Simulation summary

Bi2CdSn(110) surface in I-42d, slab thickness = 7.1 Å; DFT-PBEsol; work function: 4.4 eV
AuLa2Si2Zn(11-20) surface in P-6m2, slab thickness = 4.3 Å; r²SCAN+SOC; work function: 3.4 eV
NiTe in R3m, sheet, 1 layer; r²SCAN+rVV10+SOC (remark: doubtful); work function: 4.8 eV
S4Ta3(0001) surface in P63/m, slab thickness = 5.0 Å; DFT-PBEsol; work function: 4.2 eV
NTi3Zn(10-10) surface in P63/mmc, slab thickness = 14.7 Å; DFT-HSE06; work function: 4.3 eV
MAX-phase AlCHf2(10-10) surface, slab thickness = 14.0 Å; DFT-r2SCAN; work function: 3.9 eV
CrHfS2Te2 in P2/m, 2D form, 2 layers thick; r²SCAN+rVV10; work function: 5.6 eV
Al2Co2NiPt(110) surface in P4mm, slab thickness = 3.9 Å; vdW-DF2 (remark: doubtful); work function: 5.0 eV
LaNRu2Si2(100) surface in I4/mmm, slab thickness = 6.1 Å; SCAN+rVV10; work function: 4.3 eV
Au2Ga2ScY, thin film exposing the (11-20) face, roughly 9 Å in thickness, outermost Au sites occupied by Ag; DFT-PBEsol; work function: 4.2 eV
Au2CuZn4(0001) surface in R-3m, slab thickness = 13.6 Å; HSEsol; work function: 4.1 eV
Cu5Si in P-62m, (10-10) surface, 7.6 Å film; DFT-r2SCAN (remark: doubtful); work function: 4.5 eV
Te(001) surface in Pm-3m, slab thickness = 9.5 Å; DFT-PBEsol (remark: doubtful); work function: 4.4 eV [lab value: Te (P3121): work function 4.95 eV]
AlCuW(0001) surface in P3112, slab thickness = 10.6 Å; r²SCAN+SOC; work function: 4.6 eV
Ca3CuPd(010) surface in P21/m, slab thickness = 8.3 Å; DFT-PBEsol; work function: 3.0 eV
PdSc(010) surface in Cmcm, slab thickness = 9.8 Å; r²SCAN+D3(BJ)-ATM; work function: 3.4 eV
Ag6As5Ba2(101) surface in I4/mmm, slab thickness = 8.9 Å; BEEF-vdW; work function: 4.4 eV
Ca2Pd2Bi, (100) film, about 8 Å thick (on the ordered crystal's own axes), with Sr for the outermost Ca; MS1; work function: 2.3 eV
GeNTi2(11-20) surface in R-3m, slab thickness = 4.5 Å; DFT (LDA); work function: 3.3 eV
SrPd2In in P63/mmc, (10-10) surface, 7.9 Å film; DFT-r2SCAN; work function: 3.2 eV
FeCoPt in I4mm, (100) surface, 6.7 Å film; DFT-HSE06; work function: 4.3 eV
Co3FePd2(10-10) surface in P-3m1, slab thickness = 6.8 Å; HSEsol; work function: 4.6 eV
UB2 in P6/mmm, (10-11) surface, 11.0 Å film; HISS; work function: 3.3 eV [lab value: UB2 (P6/mmm): work function 3.3 eV (extrapolated to 0 K from linear high-temperature dependence)]
PdSi3Sr(100) surface in I4mm, slab thickness = 4.3 Å; optPBE-vdW (remark: doubtful); work function: 4.0 eV
AuPt5(110) surface in P4/mmm, slab thickness = 5.9 Å; DFT-r2SCAN; work function: 5.7 eV
AuNi, thin film exposing the (001) face, thickness t ≈ 14 Å; DFT-r2SCAN (remark: doubtful); work function: 4.9 eV
Co2IrPt(11-20) surface in R-3m, slab thickness = 6.6 Å; SOGGA; work function: 4.7 eV
Ca3Ge2In3Ir(10-10) surface in P-62m, slab thickness = 12.6 Å; optB88-vdW; work function: 2.8 eV
LaPdSn2 in Cmcm, (100) surface, 11.2 Å film; HISS; work function: 3.8 eV
NbTi, thin film exposing the (110) face, roughly 10 Å in thickness, outermost Nb sites occupied by Al; DFT-HSE06; work function: 4.1 eV
Ag3Al in C2/c, (001) surface, 11.7 Å film; HSEsol; work function: 4.7 eV
AgIn4Rh5(101) surface in P4/mmm, slab thickness = 12.5 Å; DFT-r2SCAN; work function: 3.9 eV